DFT results

Task: estimate the the study of doping limits (r2SCAN, against HSE06's band edges) result for Ba₂Ta₂O₇ (Cmcm).
Answer: n-type doping limit below the conduction-band bottom 0.14 eV and p-type doping limit above the valence-band top 2.07 eV

Q: What does r²SCAN give for Lu₃InCr₆O₂₄ (C2)?
A: The formation energy is -2.3 eV per atom.

Task: estimate the r²SCAN result for MgV₂O₆ (magnesium metavanadate) (P3̄).
Answer: volume 10 Å³ per atom
As measured, MgV2O6 (C2/m) has a volume of 11.28 Å³/atom (diffraction).

Task: estimate the r²SCAN result for Ta2Co3Si (R-3m).
Answer: bulk modulus 265 GPa